Calculated properties

compound; symmetry; case; theory; remark; result; experiment
ordered AlP0.5As0.5; R3m, #160; under 1.5 GPa; GW (G0W0 from PBE); -; theoretical energy band gap 2.0 eV; -
Ca3PbF8; Cmmm; -; mBJ; -; theoretical smallest direct gap 6.648 eV; -
Ga3P2As; P3m1, #156; shear strain of +1.5% between the [11-20] and [0001] directions; DFT (LDA); -; "hole effective mass m_h* harmonically averaged over directions 0.158 m0; energy relative to the unstrained structure 0.671 meV/atom; shear stress 0.699 GPa"; -
HfMoN2; P3m1, #156; -; PET-OMat-S (machine-learned potential); -; "modulus of rigidity (Hill average) 147.4 GPa; VRH-averaged elastic modulus E 374.4 GPa; c11 404.6 GPa; c12 122.6 GPa; c13 231.2 GPa; c33 570.4 GPa"; -
ZrTi3O8; Cm; -3% biaxial strain in the (100) plane, other dimensions held; DFT-PBE; doubtful; hole effective mass m_h* harmonically averaged over directions 2.417 m0; -
Ti3Se5Te; P3m1; -; r2SCAN+D3(BJ); -; near-Fermi-level density of states (DOS, window half-width ≈ 0.2 eV) 0.251 states/eV per atom; -
2H-silicon; -; uniaxial strain ε = +2.4% along [1-100]; DFT-PBE; -; theoretical energy band gap 0.2 eV; unstrained Si (4-layer polytype, P63/mmc): band gap 1.2 eV (optical transmission)
ScPb2PS6; Fm-3m; at 2 GPa; LAK; -; theoretical energy band gap 0.0 eV; -
antimony; Cmmm, #65; -; DFT-PBEsol; -; mean atomic volume 29 Å3/atom; Sb (R-3m): volume 30.20 Å³/atom (diffraction)
cubic perovskite lanthanum aluminate; -; under biaxial strain of +3% in the (111) plane; DFT-PBEsol; -; mean atomic volume 11 Å3/atom; unstrained LaAlO3 (Pm-3m): volume 11.08 Å³/atom (diffraction)
Au8O3S; P-42m, #111; under biaxial strain of -1.6% in the (001) plane; DFT-PBEsol; -; out-of-plane strain ε_⊥ for the (001) orientation 2.955 %; -
α-bismuth selenide; -; -; MACE-MPA-0+D3(BJ) (machine-learned potential); without LO-TO splitting; highest-frequency Γ mode without LO–TO splitting 189 cm^-1; highest zone-centre phonon 172 cm⁻¹ (rhombohedral alpha, single crystal, Raman spectroscopy)